Calculated properties

crystal & symmetry & theory & V/N [A^3/atom] & lab value \\
\hline
InAl₂GeO₆ & R-3, #148 & r²SCAN+U & 11.6 & - \\
tetragonal CsN3 & I4/mcm & r2SCAN & 21.8 & - \\
Bi₂O₃ (bismuth oxide) & Pnma, #62 & r2SCAN & 16.6 & Bi2O3 (P-421c): volume = 16.88 Å³/atom (diffraction) \\
Fe5N & P2/m & r2SCAN & 11.1 & - \\
Zn₅Cr₂N₇ (zinc chromium nitride) & Cc, #9 & r2SCAN & 11.3 & - \\
trigonal Te & P3₁21, #152 & r²SCAN+rVV10 & 34.2 & volume = 33.94 Å³/atom (diffraction) \\
MgMn2Pd3 & C2/m & r2SCAN & 15.1 & - \\
SiO2 & Ia-3d & r²SCAN0 & 14.3 & SiO2 (P3121): volume = 12.58 Å³/atom (diffraction) \\
Zr6Si & I4/mcm & r2SCAN & 22.0 & - \\
In₂MoO₃ (indium molybdenum oxide) & P3, #143 & r2SCAN & 16.6 & - \\
AuCrO₂ (gold chromium oxide) & R-3m, #166 & r²SCAN+U+rVV10 & 11.9 & - \\
MgSi₂Se₅ & C222₁, #20 & r²SCAN+rVV10 & 25.1 & - \\
Zr₄AlSb₅ (zirconium aluminum antimonide) & P2₁, #4 & r²SCAN+rVV10 & 23.1 & - \\
CoPdZrO₆ (cobalt palladium zirconium oxide) & P312, #149 & r²SCAN+U & 10.7 & - \\
LiGa₄PbAs₃ (lithium gallium lead arsenide) & P-43m, #215 & r2SCAN & 23.3 & - \\
MnFe6In4AlO18 & Pnnm & r²SCAN+U+rVV10 & 11.2 & - \\
Sr2YCoO5 & P-1 & r²SCAN+U & 13.2 & - \\
MoReAlSi₃ (molybdenum rhenium aluminum silicide) & P4₂/mnm, #136 & r2SCAN & 13.4 & - \\
YPt4In & Cmc21 & r2SCAN & 18.2 & - \\
AlVO(BO₃) & P2₁/c, #14 & r²SCAN+U & 9.1 & - \\
PtInS4 & R-3m & r²SCAN+rVV10 & 20.4 & - \\
Sr3Al2N4 & Pnma & r2SCAN & 15.6 & - \\
WIr₃Si₄ (tungsten iridium silicide) & Pm, #6 & r2SCAN & 14.0 & - \\
RbNa(NO3)2 & I-42d & r2SCAN & 16.6 & - \\